DFT results

Q: What does PBEsol+D3 give for AgCuS (space group Cmcm) (remark: doubtful: it relaxed to a cell whose proportions differ from the given one's by over 8%)?
A: The mean atomic volume is 16.6 Å³ per atom.
In experiments on AgCuS (Cmcm), the volume is 18.00 Å³/atom (diffraction).

Task: estimate the PBEsol result for GeMg4O5 (space group I4/mmm) (pressure: 10 GPa).
Answer: mean atomic volume 9.7 Å³ per atom

Q: What does PET-OMat-S (machine-learned potential) give for CoGe (space group P6/mmm)?
A: The mean atomic volume is 13.9 Å³ per atom.

Task: estimate the SG4 result for Ca6SnSiO2 (space group P4/mmm).
Answer: mean atomic volume 21.2 Å³ per atom

Q: What does r2SCAN give for Pb3ZrTi2O9 (space group P4/mmm) (pressure: 6 GPa)?
A: The mean atomic volume is 12.6 Å³ per atom.

Task: estimate the PET-OMat-S (machine-learned potential) result for In2Al4N3As3 (space group P3m1).
Answer: mean atomic volume 18.2 Å³ per atom

Task: estimate the r2SCAN result for Rb2PdPtO4 (space group Amm2) (-2.4% biaxial strain parallel to (100)).
Answer: mean atomic volume 20.6 Å³ per atom

Task: estimate the vdW-DF-cx result for PbHfN2 (space group P4/nmm).
Answer: mean atomic volume 16.1 Å³ per atom